Calculated properties

Crystal  Symmetry  measured  Method  Remark  Result
U2Si  P-3m1, #164  -  r2SCAN  the magnetic order is undecided  largest atomic moment 0.52 μB; magnetisation 0.00 T; size of the spin polarisation at Fermi level 0.0 %; lead of parallel spins over the best other order -3 meV per magnetic atom
NiFeSi  P63/mmc, #194  -  r2SCAN+rVV10  -  largest atomic moment 2.52 μB; magnetisation 0.00 T; size of the spin polarisation at Fermi level 0.0 %; lead of parallel spins over the best other order -59.5 meV per magnetic atom
LiCo2Mn3O8  Cm  -  r2SCAN  -  largest atomic moment 3.24 μB; magnetisation 0.00 T; lead of parallel spins over the best other order -69 meV per magnetic atom
SnCrCs2Cl6  I4/mmm, #139  -  r2SCAN  -  largest atomic moment 3.46 μB; magnetisation 0.16 T; size of the spin polarisation at Fermi level 100 %; lead of parallel spins over the best other order 4.2 meV per magnetic atom
Cr2Li5H13  P1, #1  -  r2SCAN  -  largest atomic moment 2.57 μB; magnetisation 0.00 T; lead of parallel spins over the best other order -12 meV per magnetic atom
spinel Cr2HgO4  -  ordered moment = 1.74 μB (for Cr, assuming a single magnetic phase, at a low temperature, by neutron diffraction, on a polycrystal)  r2SCAN+U+rVV10  -  largest atomic moment 2.49 μB; magnetisation 0.86 T; lead of parallel spins over the best other order 3 meV per magnetic atom
Mn2PrCaO6  P21/m, #11  Pr0.5Ca0.5MnO3 (alloy, perovskite, Pnma): saturation moment per atom = 0.68 μB (single crystal, in a saturating field, 1.4 K, field-induced ferromagnetic phase above 25 T, extrapolated to zero field; ground state antiferromagnetic, pulsed-field induction magnetization)  r2SCAN  4f moments left out  largest atomic moment 2.99 μB; magnetisation 0.74 T; size of the spin polarisation at Fermi level 100 %; lead of parallel spins over the best other order 23 meV per magnetic atom
CsCr2F5  P-62m  -  r2SCAN+U  -  largest atomic moment 3.08 μB; magnetisation 0.00 T; lead of parallel spins over the best other order -47 meV per magnetic atom
MnRu2Ge  Fm-3m, #225  ordered moment = 3.8 μB (for Mn, neutron diffraction)  r2SCAN  -  largest atomic moment 3.37 μB; magnetisation 0.00 T; size of the spin polarisation at Fermi level 0.0 %; lead of parallel spins over the best other order -77 meV per magnetic atom
Fe3Sb  Pm-3m  -  r2SCAN  -  largest atomic moment 2.90 μB; magnetisation 1.72 T; size of the spin polarisation at Fermi level 37 %; lead of parallel spins over the best other order 122.5 meV per magnetic atom
GaNiNp  P-62m, #189  -  r2SCAN  -  largest atomic moment 3.49 μB; magnetisation 0.00 T; size of the spin polarisation at Fermi level 0.0 %; lead of parallel spins over the best other order -43 meV per magnetic atom
InZrRh2  Fm-3m, #225  -  r2SCAN  the magnetic order is undecided  largest atomic moment 0.22 μB; magnetisation 0.08 T; size of the spin polarisation at Fermi level 14 %; lead of parallel spins over the best other order 3 meV per magnetic atom
Mn6Lu2O9  Cmcm, #63  -  r2SCAN+U  -  largest atomic moment 4.26 μB; magnetisation 0.59 T; lead of parallel spins over the best other order -42.8 meV per magnetic atom
Mo2KO6  P4/m, #83  -  r2SCAN  the magnetic order is undecided  largest atomic moment 0.15 μB; magnetisation 0.03 T; size of the spin polarisation at Fermi level 23 %
PbMnBa  P4/nmm, #129  -  r2SCAN  -  largest atomic moment 4.38 μB; magnetisation 0.00 T; size of the spin polarisation at Fermi level 0.0 %; lead of parallel spins over the best other order -137.4 meV per magnetic atom
MnCaKO4  Cmcm, #63  -  r2SCAN+U  the magnetic order is undecided  largest atomic moment 1.52 μB; magnetisation 0.00 T; lead of parallel spins over the best other order 0.0 meV per magnetic atom